compound; symmetry; experiment; method; formation energy per atom [eV atom⁻¹]
Zn5AgSc4; P4/mmm; -; r²SCAN; -0.33
C16H16; P2_1/c; -; r2SCAN+rVV10; -0.07
Y3GaTe6; Cmc21; -; r2SCAN+rVV10; -1.31
Cu2Zr2GeSiAs2; P-4m2; -; r²SCAN; -0.67
MoO(PO4); P-1; -; r2SCAN+U; -2.24
Am2CoO4; P-1; -; r2SCAN+U; -2.58
TaCeN2S; P4mm; -; r²SCAN; -1.68
C14H11ClN2OS; P-1; -; r2SCAN+rVV10; -0.09
Bi2Te2Se; P2_1/m; Bi2Te2Se (R-3m): formation enthalpy = -101.6 kJ/mol (powder, 298 K, EMF of concentration cells); r2SCAN+rVV10; -0.25
Sc5MgNi6; Immm; -; r²SCAN; -0.41
GaRuCa; P4/nmm; -; r²SCAN; -0.39
Zr2PdSb; P21/m; -; r²SCAN; -0.73
RuPtSr2O6; C2/m; -; r²SCAN; -1.86
AgGe4Te5; I4/mmm; -; r2SCAN+rVV10; -0.03
In2Ti4C; I4_1/amd; -; r²SCAN; -0.52
C14H38N4NiO10; P-1; -; r2SCAN+rVV10; -0.51